formula & symmetry & system & method & net spin moment [μB per atom] & lab value \\
\hline
D03 Fe3Ga & Fm-3m & - & GGA-PBEsol & 1.48 & - \\
EuO4Y2 & Fd-3m & - & PBE+U & 1.00 & - \\
EuS2Sr & P4/mmm & - & PBE+U & 1.75 & - \\
As2Mg2MnO8 & P21/c & - & r²SCAN & 0.00 & - \\
CoFeNi & P3m1 & shear strain of +1.2% between the [0001] and [1-100] directions & RPBE & 1.63 & unstrained Fe0.3333Co0.3333Ni0.3333 (alloy, Fm-3m): saturation moment per atom = 1.7 μB (5 K, SQUID magnetometry) \\
Ge2Te5V2 & P-3m1 & ordering with P-3m1 symmetry, 29% of pairs unlike & r2SCAN+rVV10 & 0.46 & - \\
CoF5K3 & I4/mcm & - & r²SCAN & 0.33 & - \\
nickel monosilicide (NiSi) & Cmmm & constrained to the TiSi lattice & GGA-PBEsol & 0.00 & - \\